DFT results

formula & space group & system & theory & remark & result & experiment \\
\hline
Mo1 Ti3 & Cmcm & - & DFT (LDA) & doubtful: it includes the strain energy of another functional's geometry & total-energy difference E − E_Immm 22.79 meV/atom & - \\
Cu2 O5 Sr2 & Pbam & uniaxially strained by +1.2% along [100] & PET-OMAD-S (machine-learned potential) & - & ΔE vs. the undeformed cell 0.658 meV/atom; uniaxial stress (tension positive) 1.442 GPa & - \\
Pt5 Se6 Te4 & P-3m1 & ε = +1.5% along [1-100], all other strain components zero & HSE06+D3(BJ) & - & theoretical Eg 0.00 eV & - \\
Co3Al2 & P4/mmm & - & DFT-r2SCAN & - & largest atomic spin magnetic moment 2.098 Bohr magnetons & - \\
Bi2 P2 Ta1 Ti3 & P3m1 & - & DFT-r2SCAN & - & crystallographic density Dx 8.818 g cm⁻³; mean distance to the closest neighbouring atom 2.564 Å; a-axis length 3.691 Å; unit-cell parameter c 12.84 Å; average distance from the Ta site to its 3 nearest neighbors 2.466 Å & - \\
ScGaO3 & R-3 & - & DFT-HSE06 & - & theoretical Eg 5.96 eV & - \\
Al4 N1 P2 Sb1 & Pmm2 & - & DFT-PBEsol & - & E_form -0.41 eV per atom & - \\
Ag2 Mo1 & Cmcm & - & PET-OMat-S (machine-learned potential) & without LO-TO splitting & highest-frequency Γ mode without LO–TO splitting 212 1/cm & - \\
NiAs-type MoN & - & at 1.5 GPa & PET-OMat-S (machine-learned potential) & - & average volume per atom 10.0 Å³ per atom & MoN (P63mc) at ambient pressure: volume = 10.01 Å³/atom (diffraction) \\
Cs3 K1 O6 Rb2 & Imm2 & ε_biax = +2.4% in the (001) plane & r2SCAN+D4 & - & hole conductivity effective mass (directional harmonic mean) 2.505 m_0 & - \\
O3 Sr1 Zr1 & Pnma & (100)-plane biaxial strain: +3%, cell clamped out of plane & PBE0 & - & theoretical minimum direct energy gap 5.809 eV & - \\
ZrMnIr & Imma & - & DFT-PBEsol & - & E_form -0.62 eV per atom & - \\
S2 Se4 Sn5 Te4 & P3m1 & - & r2SCAN+D3(BJ) & - & E_form -0.30 eV per atom & - \\
MoRhNiAg & P4mm & - & PET-OMat-S (machine-learned potential) & - & average volume per atom 14.4 Å³ per atom & - \\
Pb2 S2 Se1 Zn1 & Cmc2_1 & ε_biax = -1% in the (001) plane & WC & - & effective mass of electrons 0.37 m_0 & - \\
Cu3 Mg4 Ru1 & P4/mmm & - & PET-OMat-S (machine-learned potential) & - & bulk elastic modulus 74 GPa & - \\
Hf1 S3 Zn1 & R-3 & at 6 GPa & HSE06@PBE & - & theoretical minimum direct energy gap 2.644 eV & - \\
P3 S1 Sc4 & Cmmm & ε_biax = -1.6% in the (100) plane & DFT (LDA) & - & mean density of states in a window of roughly ±0.2 eV centred on EF 0.207 states/eV per atom; ΔE vs. the undeformed cell 6.632 meV/atom; ⟨σ∥⟩ (tension positive) -3.965 GPa & - \\
Fe1 Mn2 Ni9 & P-3m1 & - & PET-OMat-S (machine-learned potential) & - & single-crystal elastic constant C44 79.63 GPa; Voigt-Reuss-Hill Poisson ratio ν_VRH 0.284; isotropic aggregate VP 5.962 km s⁻¹; transverse acoustic velocity vT in polycrystalline form 3.276 km s⁻¹; Debye temperature ΘD from the average sound velocity 486.1 K & - \\
Co2 Rh3 Ru3 & Pmm2 & at 2.5 GPa & DFT-PBEsol & - & distance from ruthenium to the furthest atom in its first coordination sphere 2.658 Å; relative change in volume ΔV/V0 -0.828 % & - \\
Li3 Nb1 Se1 Te3 & R3m & - & DFT-r2SCAN & - & Debye temperature ΘD from the average sound velocity 118.3 K & - \\
N1 O2 Tl1 & P3_121 & ε_biax = -1.2% in the (0001) plane & RS-DDH & - & theoretical Eg 3.68 eV & - \\
Hf1 Mg3 Rh8 & P3m1 & - & MS-B86bl & doubtful: it includes the strain energy of another functional's geometry & E_form -0.41 eV per atom & - \\
Hf2 S5 Se1 V1 & Cm & at 3 GPa & PBEsol+DMFT & - & largest lasting magnetic moment of any d shell in the paramagnetic regime 1.125 Bohr magnetons; largest unscreened (instantaneous) d-shell local moment 1.977 Bohr magnetons; mass enhancement m*/m 1.993 & - \\